Within DFT (LDA), IrO2 (space group P42/mnm) (-0.75% biaxial strain in the (100) plane) is found to have a density of states within about 0.2 eV of the Fermi level of 0.468 states/eV per atom.

Within DFT-r2SCAN, fcc Ir (space group Fm-3m) is found to have a density of states within about 0.2 eV of the Fermi level of 0.888 states/eV per atom, a mean Fermi velocity of 8.115 10⁵ m/s, a shear modulus (Hill average) of 242.9 GPa, a Young's modulus (Hill average) of 600.0 GPa, an elastic constant C11 of 638.7 GPa and an elastic constant C12 of 246.9 GPa. In experiments on it, the shear modulus is 209 GPa (polycrystal, 298 K), the Young's modulus is 524 GPa (fcc), the C11 is 609 GPa and the C12 is 242 GPa (fcc, 298 K).

Within PBE+D4, A7 Sb (biaxial ε$_{∥}$ = -2.25%, (10$\bar{1}$0) plane) (remark: doubtful: the k-mesh, or the interpolation on it, may be too coarse) is found to have a density of states within about 0.2 eV of the Fermi level of 0.125 states/eV per atom.

Within DFT-r2SCAN, NbZr2TiN4 (space group P4/mmm) is found to have a density of states within about 0.2 eV of the Fermi level of 0.412 states/eV per atom, a shear modulus (Hill average) of 163.5 GPa, a Young's modulus (Hill average) of 411.0 GPa, an elastic constant C11 of 570.6 GPa, an elastic constant C12 of 141.2 GPa and an elastic constant C13 of 137.1 GPa.

Within DFT-PBE, C3 Ta1 W2 (space group P$\bar{6}$m2) is found to have a density of states within about 0.2 eV of the Fermi level of 0.358 states/eV per atom.

α-Pt$_{2}$Si (biaxial ε$_{∥}$ = +1%, (001) plane) was studied in DFT (LDA), where its density of states within about 0.2 eV of the Fermi level equals 0.281 states/eV per atom, its mean Fermi velocity equals 9.333 10⁵ m/s, its energy relative to the unstrained cell equals 3.185 meV/atom and its mean in-plane stress, positive in tension equals 3.357 GPa.

Within WC+SOC, Au1 Ge1 La1 (space group P6$_{3}$mc) (remark: doubtful) is found to have a density of states within about 0.2 eV of the Fermi level of 0.264 states/eV per atom.

Ga1 Zr2 (space group I4/mcm) was studied in DFT-PBE, where its density of states within about 0.2 eV of the Fermi level equals 0.979 states/eV per atom.

Pd (-3% biaxial strain in (001), no Poisson relaxation) was studied in DFT-r2SCAN, where its density of states within about 0.2 eV of the Fermi level equals 1.899 states/eV per atom, its mean Fermi velocity equals 3.150 10⁵ m/s, its Drude plasma energy (mean over directions) equals 7.820 eV, its Drude plasma energy (in the basal plane) equals 7.832 eV, its Drude plasma energy (along c) equals 7.797 eV and its resistivity times mean free path, ρλ (mean over directions) equals 4.059 10⁻¹⁶ Ω m². As measured, unstrained Pd (Fm-3m) has a plasma energy of 5.67 eV (from infrared Drude fit, optical), a plasma energy of 6.5 eV (crystalline, Drude range up to 0.16 eV, damping 0.16 eV, optical) and a plasma energy of 6.5 eV (crystalline, Drude fit).

B2 C1 Ni2 Y1 (space group I4/mmm) was studied in DFT-PBEsol, where its density of states within about 0.2 eV of the Fermi level equals 0.462 states/eV per atom, its Drude plasma energy (mean over directions) equals 4.582 eV, its Drude plasma energy (in the basal plane) equals 4.773 eV, its Drude plasma energy (along c) equals 4.173 eV, its resistivity times mean free path, ρλ (mean over directions) equals 10.13 10⁻¹⁶ Ω m² and its resistivity times mean free path, ρλ (in the basal plane) equals 9.325 10⁻¹⁶ Ω m². As measured, it has a plasma energy of 4.25 eV (by reflectance and electron energy loss) and a plasma energy of 4.25 eV (reflectance and EELS).

beta-brass (CuZn) (space group Pm$\bar{3}$m) (biaxial ε$_{∥}$ = +1%, (111) plane) was studied in DFT-PBE, where its density of states within about 0.2 eV of the Fermi level equals 0.245 states/eV per atom and its mean Fermi velocity equals 12.92 10⁵ m/s.

Within AM05, C1 Si1 W1 (space group I4mm) is found to have a density of states within about 0.2 eV of the Fermi level of 0.404 states/eV per atom and a mean Fermi velocity of 5.436 10⁵ m/s.

Heusler TiRu2Al (space group Fm-3m) was studied in DFT (LDA), where its density of states within about 0.2 eV of the Fermi level equals 0.863 states/eV per atom and its mean Fermi velocity equals 3.451 10⁵ m/s.

Within DFT-PBEsol, fcc Li (biaxial ε$_{∥}$ = +3.6%, (110) plane) is found to have a density of states within about 0.2 eV of the Fermi level of 0.488 states/eV per atom, a mean Fermi velocity of 8.113 10⁵ m/s, a Drude plasma energy (mean over directions) of 6.530 eV, a resistivity times mean free path, ρλ (mean over directions) of 9.853 10⁻¹⁶ Ω m² and a mean in-plane stress, positive in tension of 0.869 GPa. Experiment gives unstrained Li (Im-3m) a plasma energy of 6.4 eV (by fitting optical data).

B2 ScRu (biaxial ε$_{∥}$ = -1%, (001) plane) was studied in DFT-PBEsol, where its density of states within about 0.2 eV of the Fermi level equals 0.879 states/eV per atom, its mean Fermi velocity equals 5.376 10⁵ m/s, its Drude plasma energy (mean over directions) equals 7.599 eV, its Drude plasma energy (in the basal plane) equals 7.618 eV, its Drude plasma energy (along c) equals 7.562 eV and its resistivity times mean free path, ρλ (mean over directions) equals 6.222 10⁻¹⁶ Ω m².

Al5 Ru1 W2 (space group P4/mmm) was studied in DFT-r2SCAN, where its density of states within about 0.2 eV of the Fermi level equals 0.523 states/eV per atom.

TiWRuIr (space group P4mm) was studied in DFT (LDA), where its density of states within about 0.2 eV of the Fermi level equals 0.981 states/eV per atom and its mean Fermi velocity equals 2.803 10⁵ m/s.

Within DFT-PBE, Cd2 Sb2 Sr1 (space group P$\bar{3}$m1) (remark: doubtful) is found to have a density of states within about 0.2 eV of the Fermi level of 0.030 states/eV per atom.

LiPtAl2 (space group Fm-3m) (on the lattice of LiPtGa2) was studied in DFT-r2SCAN, where its density of states within about 0.2 eV of the Fermi level equals 0.230 states/eV per atom and its mean Fermi velocity equals 10.50 10⁵ m/s.

In2 Zn1 (space group Fm$\bar{3}$m) (using the AuIn$_{2}$ cell parameters) was studied in DFT-PBEsol, where its density of states within about 0.2 eV of the Fermi level equals 0.353 states/eV per atom, its Drude plasma energy (mean over directions) equals 8.474 eV and its resistivity times mean free path, ρλ (mean over directions) equals 9.160 10⁻¹⁶ Ω m².

D022 VAl$_{3}$ was studied in r²SCAN+D3(BJ)-ATM (remark: doubtful), where its density of states within about 0.2 eV of the Fermi level equals 0.155 states/eV per atom.

AlB2-type NbB$_{2}$ (space group P6/mmm) was studied in DFT-PBEsol, where its density of states within about 0.2 eV of the Fermi level equals 0.326 states/eV per atom, its mean Fermi velocity equals 8.357 10⁵ m/s, its shear modulus (Hill average) equals 217.5 GPa, its Young's modulus (Hill average) equals 526.5 GPa, its elastic constant C11 equals 614.6 GPa and its elastic constant C12 equals 130.6 GPa. Experiment gives it a Young's modulus of 650 GPa (hexagonal).

Within DFT-PBEsol, Mg1 Sc1 (space group Pm$\bar{3}$m) (using the MgAg cell parameters) is found to have a density of states within about 0.2 eV of the Fermi level of 1.101 states/eV per atom and a mean Fermi velocity of 2.984 10⁵ m/s.

Au1 Cu1 Sn2 (space group P$\bar{3}$m1) was studied in DFT-r2SCAN, where its density of states within about 0.2 eV of the Fermi level equals 0.307 states/eV per atom, its mean Fermi velocity equals 11.83 10⁵ m/s, its shear modulus (Hill average) equals 32.14 GPa, its Young's modulus (Hill average) equals 86.12 GPa, its elastic constant C11 equals 121.1 GPa and its elastic constant C12 equals 79.29 GPa.